Simulation summary

Ni4GeSi in Pmn21, +2% uniaxial strain along [010], other dimensions held
functional: DFT (PBEsol)
nearest-neighbor distance averaged over all atoms: 2.332 Å
shortest center-to-vertex distance in the Ge coordination polyhedron: 2.326 Å
longest Ge–X distance (X = first-shell neighbor): 2.769 Å

Mg3Zn4O7 in R3m, R3m order with 29% unlike pairs
functional: LAK
calculated band gap Eg: 1.96 eV

Cd4S3Se in Pmm2
functional: MACE-MPA-0 (machine-learned potential)
volume: 27.2 Å³/atom

CrBr3, sheet
functional: HSEsol
valence band maximum below the vacuum level: 7.53 eV

matlockite (PbFCl)
functional: DFT-LDA
volume: 18.9 Å³/atom
experimental value: volume 20.40 Å³/atom (diffraction)

ScGa3N4 in P-6m2, at 6 GPa
functional: DFT (PBE)
ΔV/V0: -3.472 %

InGa2AlP4 in #8
functional: DFT (PBEsol)
P-site bond length averaged over the 4 nearest neighbours: 2.407 Å

Cs2AgInCl6 double perovskite in Fm-3m
functional: r²SCAN+D3(BJ)+SOC
heat of formation: -1.74 eV atom⁻¹

AuCu3Sn4 in P2/m
functional: MACE-MPA-0 (machine-learned potential)
heat of formation: -0.06 eV atom⁻¹

Li3BaGaTe4 in #215
functional: DFT (PBEsol)
remark: doubtful
hole effective mass (harmonic mean over directions): 0.904 mₑ

InSbSTe2 in #160
functional: PBEsol+D3(BJ)
calculated band gap Eg: 0.00 eV

zinc-blende CdSe in F-43m
functional: r²SCAN+rVV10
bulk modulus B0: 54 GPa
experimental value: CdSe (wurtzite, P63mc): bulk modulus 53 GPa

1T-TaSe2
functional: PET-MAD-S 1.6 (machine-learned potential)
remark: doubtful: it includes the strain energy of another functional's geometry
heat of formation: -0.89 eV atom⁻¹

Se in #152
functional: PBE+D3(BJ)
volume: 24.4 Å³/atom
experimental value: volume 26.10 Å³/atom (diffraction)

CdCl2-type NiCl2 in R-3m, -3% biaxial strain in the (0001) plane
functional: r²SCAN+rVV10
hole effective mass (harmonic mean over directions): 1.081 mₑ
largest atomic spin magnetic moment: 1.547 μB
ΔE vs. the undeformed cell: 16.28 meV/atom
average in-plane stress (tensile positive): -4.393 GPa
experimental value: unstrained NiCl2 (R-3m): ordered moment 2.11 μB (for Ni)

Ge2SbGaTe5 in #156
functional: rev-vdW-DF2
cell parameter a: 4.200 Å
c-axis length: 16.73 Å
ρ: 6.335 g/cm^3
nearest-neighbor distance averaged over all atoms: 2.929 Å